ordered ZnSe0.8Te0.2 in I-4m2, (1 0 0)-oriented surface, 6.1-Å-thick slab
functional: HSEsol
calculated direct gap Eg,dir: 2.529 eV

wurtzite GaAs in P63mc
functional: HSE06@PBE
calculated direct gap Eg,dir: 1.213 eV
experiment: GaAs (F-43m): band gap 1.42 eV (300 K, bulk)

NaCuSe in P4/nmm, (100) surface, 10.1 Å film
functional: GGA-PBEsol
remark: doubtful: the gap is so narrow that the bands may be crossed or inverted
calculated direct gap Eg,dir: 0.055 eV

SnO in Pmn2_1, two-dimensional crystal, 1L
functional: rev-vdW-DF2
calculated direct gap Eg,dir: 2.903 eV
experiment: bulk SnO (P4/nmm): smallest direct gap 2.27 eV

ZnO in F-43m
functional: PBE+D4
calculated direct gap Eg,dir: 0.619 eV
experiment: band gap 3.27 eV (zinc blende)

CdTeMoO6 in P-42_1m, two-dimensional crystal, thickness of 2 layers
functional: HSE06@PBE
calculated direct gap Eg,dir: 4.662 eV
experiment: bulk CdTeMoO6 (tetragonal, P-421m): band gap 3.59 eV

GeSiO4 in P21/c, (010) surface, 6.6 Å film
functional: r²SCAN
calculated direct gap Eg,dir: 3.831 eV

YNbO4 in P2/c, (0 0 1)-oriented surface, 5.3-Å-thick slab
functional: HSE06@PBE
calculated direct gap Eg,dir: 6.030 eV
experiment: bulk YNbO4 (monoclinic fergusonite, C2/c): band gap 4.55 eV (powder, UV-vis diffuse reflectance)

In3TeSeS in Cm, sheet, 2 layers
functional: DFT-LDA
calculated direct gap Eg,dir: 0.953 eV

InAlN2, (11-20) film, about 8 Å thick (on the ordered crystal's own axes)
functional: HSE
calculated direct gap Eg,dir: 2.138 eV

scheelite-type NaO4I
functional: GLLB-SC
calculated direct gap Eg,dir: 4.757 eV

scheelite HfGeO4
functional: GGA-PBE
calculated direct gap Eg,dir: 3.982 eV

InAlO3 in P6_3/mmc, (10-10)-oriented surface, 8.5-Å-thick slab
functional: HSE
calculated direct gap Eg,dir: 3.046 eV

ordered W0.5Mo0.5S2 in C2/m, two-dimensional crystal, 1L
functional: HSE06@PBE
calculated direct gap Eg,dir: 2.374 eV
experiment: bulk W0.5Mo0.5S2 (alloy, P63/mmc): smallest direct gap 1.85 eV (photoluminescence)

chalcopyrite CdSnP2 in I-42d, (110) surface, 4.2 Å film
functional: HSE06@PBE
calculated direct gap Eg,dir: 2.084 eV
experiment: bulk CdSnP2 (I-42d): band gap 1.16 eV (300 K, reflectance spectra)

ZrSSe in P-3m1, two-dimensional crystal, 1L
functional: PBE+D3(BJ)
calculated direct gap Eg,dir: 1.239 eV

Hf3SSe5 in R3
functional: HSE06@PBE
calculated direct gap Eg,dir: 2.110 eV

6H-ZnS
functional: GGA-PBE
calculated direct gap Eg,dir: 2.036 eV
experiment: band gap 3.84 eV (6H)

cristobalite-type GeO2 in P4_12_12, (0 0 1)-oriented surface, 9.1-Å-thick slab
functional: HSE
calculated direct gap Eg,dir: 3.752 eV
experiment: bulk GeO2 (rutile, P42/mnm): band gap 4.68 eV

ThCl4 in I41/amd, (110) surface, 9.0 Å film
functional: r²SCAN+rVV10
calculated direct gap Eg,dir: 4.115 eV

Li3Al2GaO6 in P31m, (10-10)-oriented surface, 9.3-Å-thick slab
functional: HSE06@PBE
calculated direct gap Eg,dir: 3.698 eV

SnPt2S6 in C2/m
functional: rev-vdW-DF2
calculated direct gap Eg,dir: 1.270 eV

ordered CdS0.5Se0.5 in P3m1
functional: HSEsol
calculated direct gap Eg,dir: 1.518 eV

cubic Ag2O in Pn-3m, (111) surface, 10.9 Å film
functional: HSEsol
calculated direct gap Eg,dir: 1.476 eV
experiment: Ag2O (Pn-3m): band gap 1.46 eV (p-type)